Calculated properties

When tetragonal Mg5Cd2O7 (space group I4/mmm) (using the Mg5Zn2O7 cell parameters) is calculated with PBE, the computed Eg^dir is 3.191 eV.
We ran HSE06@PBE on a two-dimensional crystal of GeS and found that its computed Eg^dir is 2.643 eV.
When monoclinic ZrSiO4 (space group P21/c) is calculated with HSE06, the computed Eg^dir is 4.401 eV.
We ran revTPSS on monoclinic Sc2GeSiO7 (space group Cm) (P = 12 GPa) and found that its computed Eg^dir is 5.175 eV.
Experimentally, Zn3In2S6 (P3m1) has a band gap of 2.8 eV (optical absorption). We ran HSE06 on trigonal Zn3In2S6 (space group P3m1) and found that its computed Eg^dir is 0.840 eV.
We ran GLLB-SC on tetragonal Ba2PbO4 (space group I4/mmm) (using the Ba2SnO4 cell parameters) and found that its computed Eg^dir is 3.193 eV.
When orthorhombic InGaPAs (space group Pmm2) (under biaxial strain of +1.5% in the (001) plane) is calculated with HSE06, the computed Eg^dir is 0.824 eV.
When cubic LiBF4 (space group P-43m) is calculated with rSCAN, the computed Eg^dir is 10.41 eV.
We ran B3LYP on Li2BiAsF12 (space group P-1) (+0.8% biaxial strain in the (001) plane) and found that its computed Eg^dir is 5.005 eV.
Measurements on Al2O3 (α (corundum), R-3c) find a band gap of 9.0 eV (approximate value). When rhombohedral Al2O3 (space group R-3) is calculated with GW (G0W0@PBE), the computed Eg^dir is 8.342 eV.
When PbTe2O5 (space group P21/c) is calculated with HSE06, the computed Eg^dir is 3.778 eV.
We ran HSE06@PBE on monoclinic Cd2Bi2S4IBr (space group Cm) (under biaxial strain of +2.4% in the (001) plane) and found that its computed Eg^dir is 2.415 eV.
In experiments on unstrained BaZrO3 (cubic perovskite, Pm-3m), the smallest direct gap is 4.86 eV (UV-visible transmittance). When tetragonal BaZrO3 (space group I4/mcm) ([001] axis strained uniaxially by -0.5%) is calculated with PBEsol, the computed Eg^dir is 3.217 eV.
Experiment gives unstrained Li3VO4 (Pmn21) an optical gap of 3.87 eV (single crystal, UV-visible transmission edge). We ran PBE on betaII-Li3VO4 (under biaxial strain of +0.75% in the (001) plane) and found that its computed Eg^dir is 3.955 eV.
When trigonal ordered Mg0.75Zn0.25O (space group P3m1) (under biaxial strain of +3% in the (11-20) plane) is calculated with PBE0, the computed Eg^dir is 4.387 eV.
When cubic GeCO4 (space group F-43m) is calculated with LDA, the computed Eg^dir is 3.838 eV.
We ran PBE0@PBE on hexagonal Zn2In2O5 (space group P63/mmc) (+3% (0001) biaxial strain, out-of-plane dimension fixed) and found that its computed Eg^dir is 3.034 eV.
We ran PBE0@PBE on tetragonal ordered KCl0.8I0.2 (space group P4/mmm) and found that its computed Eg^dir is 5.540 eV.
We ran HSE06@PBE on orthorhombic ordered Sn0.5Ge0.5C7 (space group Amm2) and found that its computed Eg^dir is 2.879 eV.
We ran HSE06 on trigonal Lu2YSc3O9 (space group P3m1) (under biaxial strain of +1.5% in the (0001) plane) and found that its computed Eg^dir is 5.589 eV.
We ran PBEsol on cubic Rb2AgInBr6 (space group Fm-3m) (+2.4% (001) biaxial strain, out-of-plane dimension fixed) and found that its computed Eg^dir is 0.276 eV.
Experiment gives Ba2BiTaO6 (R-3) a band gap of 3.2 eV (film, 40 nm, optical absorption). When orthorhombic Ba2BiTaO6 (space group Amm2) is calculated with r2SCAN, the computed Eg^dir is 0.920 eV.
We ran PBE on monoclinic Y6ScGaN8 (space group P2/m) and found that its computed Eg^dir is 0.319 eV.
We ran vdW-DF-cx on tetragonal KLaZr2O6 (space group I-42m) and found that its computed Eg^dir is 3.581 eV.
Experimentally, RbCl (rocksalt, Fm-3m) at ambient pressure has a band gap of 8.2 eV (80 K, direct, Γ15(3/2)-Γ1 interband threshold, optical absorption). When rock salt RbCl (P = 1.5 GPa) is calculated with PBE0, the computed Eg^dir is 7.252 eV.
When In0.5Al0.5N (alloy, wurtzite, P63mc) is measured, the optical gap is 2.56 eV (film, sputtered on sapphire, degenerate n-type 10^20-10^21 cm-3, Burstein-Moss shifted). When trigonal ordered In0.5Al0.5N (space group P3m1) is calculated with GW (G0W0@PBE), the computed Eg^dir is 1.517 eV.
Experiment gives LiCl (Fm-3m) a band gap of 9.5 eV (approximate, exciton absorption not clearly separated, optical absorption). When rock salt LiCl is calculated with r2SCAN, the computed Eg^dir is 7.441 eV.
We ran HSE06 on tetragonal SnSi2Ge3 (space group I-4m2) and found that its computed Eg^dir is 0.842 eV.
When orthorhombic PbZrO3 (space group Amm2) is calculated with GLLB-SC, the computed Eg^dir is 5.032 eV.
When monoclinic SnZnO2 (space group Cm) (P = 12 GPa) is calculated with r2SCAN (remark: doubtful: this method may have relaxed the cell to another structure than the given one), the computed Eg^dir is 2.094 eV.
Experimentally, GaSb (P63mc) has a band gap of 0.84 eV (nanostructure, monochromated valence EELS onset). When 2H-GaSb is calculated with r2SCAN, the computed Eg^dir is 0.463 eV.
We ran revTPSS on tetragonal Ag6Cr2O8BrCl (space group P4mm) and found that its computed Eg^dir is 1.170 eV.